Computed values

* Ga4AlP2As3 (Imm2), +2.4% biaxial strain in the (010) plane: PBEsol calculated bandgap energy 0.66 eV
* LaCuSe3 (R-3c): MACE-MPA-0 (machine-learned potential) Hill shear modulus 9.50 GPa, VRH Young's modulus 27.35 GPa, C11 104.0 GPa, C12 73.80 GPa, C13 56.66 GPa, C33 97.04 GPa
* MoAu4 (C2/m), +1% biaxial strain in the (010) plane: PBEsol cell volume per atom 16.7 Å³/atom
* Cu2FeAlO4 (P-3m1): r2SCAN (remark: doubtful: the run may have ended in a false, metastable or unconverged electronic or spin state) calculated bandgap energy 0.82 eV
* MoPd (Pmma), +3% biaxial strain in the (100) plane: PBEsol calculated bandgap energy 0.00 eV
* AsNi2GaO6 (R3), on the lattice of SbNi2GaO6: GW (G0W0 from r²SCAN) calculated bandgap energy 1.99 eV
* HgMg7S6Se2 (P3m1): PBEsol C33 89.94 GPa, C44 14.26 GPa, Poisson's ratio (Voigt–Reuss–Hill average) 0.363, speed of sound (longitudinal, polycrystalline) 4.973 km s⁻¹, isotropic aggregate V_S 2.307 km s⁻¹, θ_D^el 269.1 K
* Na4ZnSb2 (R-3m): HSE12 calculated direct band gap 1.703 eV
* Ba2FePbO6 (Fm-3m), at 3 GPa: LAK (remark: not the ground state) average DOS within approximately ±0.2 eV of the Fermi level 0.114 states/eV per atom, spin polarization ratio near the Fermi energy 98.08 %, highest spin moment of any atom 3.514 μ_B
* Ag7Pt (C2/m): SevenNet-0 (machine-learned potential) Hill shear modulus 19.93 GPa, VRH Young's modulus 56.21 GPa, Poisson's ratio (Voigt–Reuss–Hill average) 0.410, speed of sound (longitudinal, polycrystalline) 3.428 km s⁻¹, isotropic aggregate V_S 1.337 km s⁻¹, θ_D^el 173.2 K
* YTiPt6 (P4/mmm): HSE06 cell volume per atom 16.0 Å³/atom
* NaLaIn2I6 (R3): PET-OMat-S (machine-learned potential) compression modulus 11 GPa
* 6R-tantalum diselenide, -1% biaxial strain in the (0001) plane: r²SCAN+D3(BJ) strain component in the direction normal to (0001) 0.410 %
* C18H12N6NiS4 (P-1), at 1 GPa: LDA calculated direct band gap 1.010 eV
* wurtzite-derived β-copper gallium oxide, -0.8% uniaxial strain along [001]: r2SCAN calculated bandgap energy 0.25 eV; vs expt.: unstrained CuGaO2 (Pna21): band gap = 1.47 eV (powder, diffuse reflectance absorption edge)
* CaAgTe2 (P4/mmm): r2SCAN crystallographic density D_x 5.759 g/cm³, average nearest-neighbor distance 3.072 Å, a-axis length 4.344 Å, unit-cell parameter c 6.160 Å, average nearest-neighbor distance at the 6-coordinate Te site 3.074 Å
* Al4InP2Sb3 (Imm2): PBEsol calculated direct band gap 0.724 eV
* TaMoRu2Ni2Si6 (Cm): PBEsol cell volume per atom 14.7 Å³/atom
* Ca3Cu2O4Cl2 (I4/mmm), +1% biaxial strain in the (100) plane: LAK average DOS within approximately ±0.4 eV of the Fermi level 0.143 states/eV per atom
* Cd2WNbN4 (P-6m2), at 5 GPa: r2SCAN a-axis length 3.021 Å, unit-cell parameter c 11.58 Å, crystallographic density D_x 10.11 g/cm³, average nearest-neighbor distance 2.199 Å, shortest Nb–neighbor distance in the first coordination shell 2.149 Å, first-shell Nb bond distance (max.) 2.149 Å
* SrAuTeF (P4/nmm): r2SCAN (remark: without LO-TO splitting) highest Γ-point phonon frequency 254 cm⁻¹
* Mo7Ru (Im-3m), on the lattice of V7Ru: HISS Poisson's ratio (Voigt–Reuss–Hill average) 0.328, speed of sound (longitudinal, polycrystalline) 8.240 km s⁻¹, isotropic aggregate V_S 4.171 km s⁻¹, θ_D^el 594.9 K
* GeSn2Zn3O6 (P4mm), on the lattice of CdSn2Zn3O6: r²SCAN+rVV10 average nearest-neighbor distance 2.064 Å, average nearest-neighbor distance at the 4-coordinate Ge site 2.144 Å
* Sr2Co2CP2 (C2/m): PET-OMat-S (machine-learned potential) compression modulus 75 GPa